Computed values

Sn3S4Se2 [C2/m]; SG4 (remark: doubtful: it includes the strain energy of another functional's geometry); formation energy -0.40 eV per atom
ferroelectric LiNbO$_3$ [R3c], -0.5% biaxial strain in the (11-20) plane; DFT-HSE06; volume 10.5 Å³ per atom [expt.: unstrained LiNbO3 (R3c): volume = 10.62 Å³/atom (diffraction)]
niobium vanadium nitride Nb$_2$V$_4$N$_3$ [C2]; DFT-r2SCAN; volume 11.4 Å³ per atom
Zn4S3Te [I-42m]; DFT-r2SCAN; hole mass (harmonic mean over directions) 0.357 m_e; highest zone-centre vibration of the computed cell 310.6 cm⁻¹